Computed values

* C3VW2 (space group No. 166): r²SCAN maximum local moment m_max 0.64 μB, magnetisation μ0M 0.00 T, absolute value of the spin polarization at EF 0.0 %, energy by which FM order is favored over the best competing order 0.0 meV per magnetic atom
* TiNiGa (space group P-62m): r²SCAN (remark: the magnetic order is undecided) maximum local moment m_max 0.25 μB, magnetisation μ0M 0.00 T, absolute value of the spin polarization at EF 0.0 %, energy by which FM order is favored over the best competing order -2 meV per magnetic atom
* CeP2Tc2 (space group No. 139): GGA-PBE maximum local moment m_max 0.51 μB, magnetisation μ0M 0.00 T, absolute value of the spin polarization at EF 0.0 %, energy by which FM order is favored over the best competing order -3 meV per magnetic atom
* CrF6Mo (space group No. 14): r2SCAN+U maximum local moment m_max 2.39 μB, magnetisation μ0M 0.00 T, energy by which FM order is favored over the best competing order -8 meV per magnetic atom
* F6O2RuV (space group No. 4): r2SCAN+U maximum local moment m_max 1.25 μB, magnetisation μ0M 0.00 T, energy by which FM order is favored over the best competing order -188.2 meV per magnetic atom
* HMnN (space group No. 129): r2SCAN+rVV10 maximum local moment m_max 3.55 μB, magnetisation μ0M 0.00 T, energy by which FM order is favored over the best competing order -666.5 meV per magnetic atom
* K6Ni2O7 (space group No. 2): r²SCAN maximum local moment m_max 1.88 μB, magnetisation μ0M 0.00 T, energy by which FM order is favored over the best competing order -178 meV per magnetic atom
* CaVO2 (space group R-3m): r²SCAN maximum local moment m_max 2.12 μB, magnetisation μ0M 0.00 T, energy by which FM order is favored over the best competing order -176 meV per magnetic atom
* Ba2MnO6Re (space group No. 166): PBE+U maximum local moment m_max 4.19 μB, magnetisation μ0M 0.32 T, absolute value of the spin polarization at EF 100 %, energy by which FM order is favored over the best competing order 44 meV per magnetic atom [observed: Ba2MnO6Re (Fm-3m): saturation moment per atom 0.391 μB]
* FeNa2NiO4 (space group No. 82): r2SCAN+U maximum local moment m_max 3.67 μB, magnetisation μ0M 0.22 T, energy by which FM order is favored over the best competing order -249 meV per magnetic atom
* antiperovskite IrMn3N (space group No. 221): r²SCAN maximum local moment m_max 3.18 μB, magnetisation μ0M 0.00 T, absolute value of the spin polarization at EF 0.0 %, energy by which FM order is favored over the best competing order -235.5 meV per magnetic atom
* Bi2FeLiS5 (space group No. 10): r²SCAN maximum local moment m_max 3.40 μB, magnetisation μ0M 0.00 T, energy by which FM order is favored over the best competing order -499 meV per magnetic atom
* La2CrReO8 (space group P-1): r²SCAN maximum local moment m_max 2.31 μB, magnetisation μ0M 0.00 T, energy by which FM order is favored over the best competing order -17 meV per magnetic atom
* GdTa3O2N4 (space group Amm2): GGA-PBE maximum local moment m_max 6.77 μB, magnetisation μ0M 0.46 T, absolute value of the spin polarization at EF 26 %, energy by which FM order is favored over the best competing order 38 meV per magnetic atom
* Br9Cs3W2 (space group No. 160): r2SCAN+rVV10 maximum local moment m_max 1.88 μB, magnetisation μ0M 0.15 T
* CoNi4Re (space group No. 174): r²SCAN maximum local moment m_max 1.60 μB, magnetisation μ0M 0.00 T, absolute value of the spin polarization at EF 0.0 %, energy by which FM order is favored over the best competing order -36.9 meV per magnetic atom